formula	space group	system	theory	remark	result	expt.
NaCaIrH6	P4/nmm	biaxially strained by +1.6% in the (001) plane	HSE06	doubtful	hole mass (harmonic mean over directions) 2.704 m_e	-
HfTaTi2O8	C2/m	biaxially strained by +3% in the (001) plane	CHGNet 0.3.0 (machine-learned potential)	-	energy relative to the unstrained cell 13.11 meV/atom; mean in-plane stress, positive in tension 6.227 GPa	-
Nb3Si5C6Ge2	P3m1	-	r2SCAN+rVV10	-	density 4.981 g/cm³; mean distance to the nearest neighbour 2.000 Å; lattice constant a 3.151 Å; lattice constant c 24.67 Å; mean distance from the Nb site to its first shell of neighbours 2.063 Å	-
BaSrNH	P63mc	using the BaCaNH cell parameters	r2SCAN	-	onset of strong absorption (10 per μm) 2.301 eV; reflectance at 589 nm 25.55 %; refractive index at 589 nm 3.018; extinction coefficient at 589 nm 0.267; refractive index at 193 nm 1.531; extinction coefficient at 193 nm 1.178	-
cubic antiperovskite Ca3GeO	-	-	HSE06	-	bulk modulus 63 GPa	-
PdInF6	P-1	-2.4% strain applied along the [100] axis	AM05	-	calculated band gap 0.00 eV	-
ZrHfPd2Si4	Pm	-	WC	-	volume 16.1 Å³/atom	-
Cs2CdPH	P21/m	-	HSE06	-	calculated smallest direct gap 2.346 eV; hole mass (harmonic mean over directions) 2.496 m_e; median energy of the optical transitions 4.700 eV	-
In3GaPAs3	Cm	biaxially strained by +2% in the (001) plane	r2SCAN	-	energy relative to the unstrained cell 6.911 meV/atom; mean in-plane stress, positive in tension 2.077 GPa	-
Rb4HgP2	R-3m	-	PET-OMAD-S (machine-learned potential)	-	volume 38.8 Å³/atom	-
NiSb4Te7	P-3m1	pressurized to 4 GPa	PBEsol+DMFT	-	largest lasting moment of a d shell in the paramagnet 0.455 μB; largest instantaneous moment of a d shell 1.008 μB; mass enhancement of the quasiparticles 1.550	-
Rb2TiF5	P4/mmm	-	SevenNet-l3i5 (machine-learned potential)	-	shear modulus (Hill average) 8.14 GPa; Young's modulus (Hill average) 21.32 GPa; elastic constant C11 29.33 GPa; elastic constant C12 4.19 GPa; elastic constant C13 9.48 GPa; elastic constant C33 85.24 GPa	-
In2Bi	Fm-3m	-	r2SCAN	doubtful: differences from other cells or methods may come from unequal k-meshes, smearings or other settings	lowest optical phonon at the zone centre (negative if imaginary) 72.96 cm⁻¹	-
TiFePt2	I4/mmm	-	optB86b-vdW	-	density of states within about 0.2 eV of the Fermi level 0.614 states/eV per atom; mean Fermi velocity 4.006 10⁵ m/s; spin polarisation near the Fermi level -31.34 %; largest spin moment on one atom 2.540 μB	-
TiPtPb	F-43m	using the HfPtPb cell parameters	HSE06	-	bulk modulus 101 GPa	-
Mn3Al4	Immm	-	PBEsol	-	volume 13.5 Å³/atom	-
K2HgSiTe4	I-42m	+0.75% uniaxial strain along [001]	HSE06	doubtful	hole mass (harmonic mean over directions) 0.762 m_e	-
coesite (SiO2)	-	biaxially strained by +2% in the (100) plane	r2SCAN	-	volume 11.8 Å³/atom	unstrained SiO2 (C2/c): volume = 11.38 Å³/atom (diffraction)
Cs2SiS3	C2/m	+3% strain applied along the [100] axis	HSE06	doubtful	hole mass (harmonic mean over directions) 2.438 m_e	-
Ni3AuCu2Bi2	Amm2	-	optPBE-vdW	-	density of states within about 0.2 eV of the Fermi level 0.617 states/eV per atom	-
TaCu2	Fd-3m	-	OFR2	-	energy of formation 0.14 eV/atom	-
NbRh2Fe	P4/mmm	-	WC	-	density of states within about 0.2 eV of the Fermi level 0.957 states/eV per atom; mean Fermi velocity 2.878 10⁵ m/s; spin polarisation near the Fermi level -60.53 %; largest spin moment on one atom 2.786 μB	-
Li2MnSiSe4	I-42m	biaxially strained by +0.75% in the (001) plane	MS2	doubtful	hole mass (harmonic mean over directions) 1.727 m_e	-
ZrSnS2Se2	P3m1	-	GW (G0W0 from PBE)	-	calculated smallest direct gap 1.954 eV	-
AlMo	R-3m	-	r2SCAN+SOC	-	volume 15.5 Å³/atom	-
Ca2CdH6	I4/mmm	-	PBEsol	-	energy of formation -0.30 eV/atom	-
Rh4As4Te3Se	R3	-	MACE-MPA-0 (machine-learned potential)	-	energy of formation -0.52 eV/atom	-
CdCrF6	R-3	-	r2SCAN	-	volume 13.3 Å³/atom	volume = 13.42 Å³/atom (diffraction)
XeC2O4F2	C2/m	-	PET-OMat-S+D3(BJ) (machine-learned potential)	-	volume 18.8 Å³/atom	-
V2Nb2S5Se3	Pm	spin-polarized, FM	HSE06+D3(BJ)	-	calculated band gap 0.00 eV	-
MgLi2SnS4	I-42m	-	PBEsol	-	volume 21.7 Å³/atom	-
PdNi7Ge4	P-3m1	-	r2SCAN	doubtful: it includes the strain energy of another functional's geometry	energy of formation -0.26 eV/atom	-